First-principles data

According to hybrid DFT (HSE06), wurtzite CdTe in P63mc (at 4 GPa) has a lowest Γ-point phonon frequency excluding acoustic modes (imaginary reported as negative) of 22.96 1/cm. According to DFT (r2SCAN), Mn2AuGe in P4/mmm (remark: doubtful; without LO-TO splitting) has an ω_max(Γ) of 212 1/cm. According to DFT (r2SCAN), InZn2HfLi2 in I4/mmm, #139 has a mass density of 7.252 g/cm³, a mean distance to the closest neighbouring atom of 2.740 Å, a unit-cell edge length a of 4.389 Å, a unit-cell edge length c of 20.82 Å, an average distance d_avg from Zn to the 8 nearest atoms of 2.766 Å and an average distance d_avg from In to the 8 nearest atoms of 2.876 Å. According to DFT (r2SCAN), 4H-SiC in P6_3mc, #186 (-0.5% (10-10) biaxial strain) has a volume of 10.2 Å³/atom. Experimentally, unstrained SiC (R3m) has a volume of 10.34 Å³/atom (diffraction). At the DFT (PBEsol) level, ordered Mg0.5Cd0.5S0.25Se0.75 in P3m1, #156 (-1% (11-20) biaxial strain) (remark: without LO-TO splitting) shows an ω_max(Γ) of 353 1/cm. At the DFT (PBEsol) level, ScGaAlN3 in Imm2 (-1.5% uniaxial strain along [010]) shows a unit-cell edge length a of 3.013 Å, a unit cell dimension b of 4.277 Å, a unit-cell edge length c of 8.995 Å, a mass density of 5.264 g/cm³, a mean distance to the closest neighbouring atom of 2.069 Å and a shortest N–neighbor distance in the first coordination shell of 2.043 Å. According to WC, AlHfTi6 in P-6m2, #187 (+0.5% (0001) biaxial strain) has a calculated band-gap energy of 0.00 eV. According to GFN1-xTB (tight binding), ordered AlP0.2As0.8 in I-4m2, #119 has a G_VRH of 29.67 GPa, a VRH Young's modulus of 77.67 GPa, an elastic tensor component C11 of 115.1 GPa, an elastic tensor component C12 of 32.72 GPa, an elastic tensor component C13 of 55.16 GPa and an elastic tensor component C33 of 92.96 GPa. According to DFT (LDA), ordered Zr0.5Hf0.5S1.5Te0.5 in P3m1, #156 has a volume of 23.1 Å³/atom. At the r2SCAN+rVV10 level, Sc4RuIr3 in I4/mmm shows a density of states N(E) averaged over approximately E_F ± 0.2 eV of 0.296 states/eV per atom. At the DFT (PBEsol) level, ordered SrMgSi0.75Ge0.25 in Pm, #6 shows a formation energy of -0.46 eV atom⁻¹. At the rVV10 level, Ti3SSe3Te2 in P3m1, #156 shows a formation energy of -0.99 eV atom⁻¹. According to DD-PBE0+SOC, TiGa3AlO8 in Cm, #8 (under an applied pressure of 15 GPa) has a calculated band-gap energy of 5.32 eV. At the DFT (PBEsol) level, LaBaN4 in C2, #5 shows a longitudinal sound speed in the polycrystalline material of 4.712 km s⁻¹, a speed of sound (shear waves, polycrystal) of 2.463 km s⁻¹ and a θ_D from elastic constants of 327.4 K. At the rev-vdW-DF2 level, ordered PbSi0.5Ge1.5 in P3m1, #156 shows a density of states N(E) averaged over approximately E_F ± 0.4 eV of 0.165 states/eV per atom. According to WC, AgTiZr2 in P4_2/mmc, #131 has a density of states N(E) averaged over approximately E_F ± 0.2 eV of 1.360 states/eV per atom.